Calculated properties

When trigonal Ag2 H2 Pd1 [P-3m1, no. 164] is calculated with PBEsol with the coupling to phonons, the Sommerfeld coefficient is 2.92 mJ/(mol K²).
When chalcopyrite magnesium silicon arsenide is calculated with HSE06, the ΔE_f is -0.39 eV atom⁻¹.
When ThTe5 [P4/nmm] is calculated with r2SCAN+rVV10, the ΔE_f is -0.65 eV atom⁻¹.
We ran r2SCAN on triclinic Ca1 P2 Se6 Sn1 [P-1, no. 2] and found that its volume is 25.7 Å3/atom.
We ran r2SCAN on tetragonal Ac2 S4 Yb1 [I-42d, no. 122] and found that its net magnetization is 0.00 μB per atom.
We ran PBEsol on trigonal As1 H1 Si1 [P3m1, no. 156] and found that its volume is 19.5 Å3/atom.
We ran r2SCAN on cubic K1 Pb1 Sc1 [F-43m, no. 216] and found that its volume is 35.5 Å3/atom.
When monoclinic indium monotelluride (InTe) [C2/m, no. 12] is calculated with r2SCAN+rVV10, the volume is 35.2 Å3/atom. As measured, InTe (Fm-3m) has a volume of 29.22 Å³/atom (diffraction).